{"compound": "In4AsN3", "space_group": "P-43m", "system": "+0.75% uniaxial strain along [111]", "method": "SCAN", "volume per atom [Å3/atom]": 18.3}
{"compound": "CsRbGe2Br6", "space_group": "Pm", "method": "PBE0@PBE", "calculated minimum direct band gap [eV]": 4.933}
{"compound": "PdS", "space_group": "Fm-3m, cubic", "method": "MACE-MPA-0 (machine-learned potential)", "volume per atom [Å3/atom]": 16.2, "lab value": "PdS (P42/m): volume = 17.08 Å³/atom (diffraction)"}
{"compound": "KLaZr2O6", "space_group": "I-42m, tetragonal", "system": "biaxial ε∥ = +2.4%, (001) plane", "method": "r2SCAN", "hole effective mass (harmonic mean over directions) [mₑ]": 1.397, "elastic strain energy [meV per atom]": 13.56, "mean biaxial stress (tension positive) [GPa]": 6.553}
{"compound": "ordered W0.75Mo0.25O3", "space_group": "P4, tetragonal", "system": "biaxial ε∥ = -0.5%, (001) plane", "method": "HSE06@PBE", "calculated bandgap [eV]": 2.40}
{"compound": "CrReS6", "space_group": "P4/m", "system": "at 20 GPa", "method": "PET-OMAD-S (machine-learned potential)", "volume per atom [Å3/atom]": 16.7}
{"compound": "Ge3N4", "space_group": "I-43d", "system": "+0.75% biaxial strain in the (111) plane", "method": "PBEsol", "calculated minimum direct band gap [eV]": 1.763}
{"compound": "TiTaNbCo9", "space_group": "P4mm, tetragonal", "method": "SevenNet-0 (machine-learned potential)", "volume per atom [Å3/atom]": 11.9}
{"compound": "TiSiC2", "space_group": "P63mc, hexagonal", "system": "-3% axial strain in the [0001] direction", "method": "PBE", "mean transverse strain ε_trans [%]": 0.703}
{"compound": "In3GaAl3As7", "space_group": "R3m, rhombohedral", "method": "MACE-MPA-0 (machine-learned potential)", "volume per atom [Å3/atom]": 26.0}
{"compound": "vacancy-ordered double perovskite Cs2SnBr6", "space_group": "Fm-3m, cubic", "system": "cell parameters taken from Cs2SnCl6", "method": "PBE", "wavenumber of the lowest-lying optical phonon at the Brillouin zone centre (negative if imaginary) [1/cm]": 35.89}
{"compound": "Ca2LaRuO6", "space_group": "R-3", "method": "r2SCAN", "remark": "not the ground state", "volume per atom [Å3/atom]": 14.0}
{"compound": "AgBSi", "space_group": "P63/mmc", "method": "PBE", "D(E) averaged from about 0.2 eV below to about 0.2 eV above EF [states/eV per atom]": 0.175}
{"compound": "TaNb2C3", "space_group": "Immm, orthorhombic", "method": "SCAN", "remark": "doubtful: it includes the strain energy of another functional's geometry", "formation energy [eV atom⁻¹]": -0.64}
{"compound": "GaAlO3", "space_group": "Cm, monoclinic", "system": "biaxial ε∥ = -1.5%, (001) plane", "method": "PET-OMAD-S (machine-learned potential)", "volume per atom [Å3/atom]": 9.8}
{"compound": "CoAgAl", "space_group": "F-43m, cubic", "method": "r2SCAN", "remark": "not the ground state", "magnetic moment per atom [μB/atom]": 0.61}
{"compound": "Ba3Zr2TiO9", "space_group": "P4/mmm", "method": "HSE06", "calculated minimum direct band gap [eV]": 3.456}
{"compound": "Fe", "space_group": "I4/mmm, tetragonal", "system": "biaxial ε∥ = +2%, (001) plane", "method": "LDA", "magnetic moment per atom [μB/atom]": 0.00, "lab value": "Fe (bct, I4/mmm): saturation moment per atom = 2.2 μB (40 K, 0.8 nm film on MgO(001), Au capped, polarised neutron reflection)"}
{"compound": "HfZrTe2Se2", "system": "isolated sheet", "method": "revPBE", "remark": "doubtful", "electron work function [eV]": 4.76}
{"compound": "CdZnSeTe", "space_group": "P3m1, trigonal", "method": "HSE06", "calculated minimum direct band gap [eV]": 0.467}
{"compound": "LaSc2N3", "space_group": "P-3m1, trigonal", "method": "PBE", "remark": "without LO-TO splitting", "highest phonon wavenumber at q = 0 (without LO–TO splitting) [1/cm]": 564}
{"compound": "ordered Ga0.75Al0.25N", "space_group": "Amm2, orthorhombic", "method": "GFN1-xTB (tight binding)", "volume per atom [Å3/atom]": 12.8}
{"compound": "HfNi2", "space_group": "Immm, orthorhombic", "system": "cell parameters taken from VNi2", "method": "PBE", "D(E) averaged from about 0.2 eV below to about 0.2 eV above EF [states/eV per atom]": 0.583, "mean carrier speed at the Fermi energy [10⁵ m/s]": 4.592}
{"compound": "CoCu3Al8", "space_group": "C2", "method": "PBEsol", "distance from aluminum to the closest atom in its first coordination shell [Å]": 2.455, "longest Al bond length in the first coordination shell [Å]": 3.164}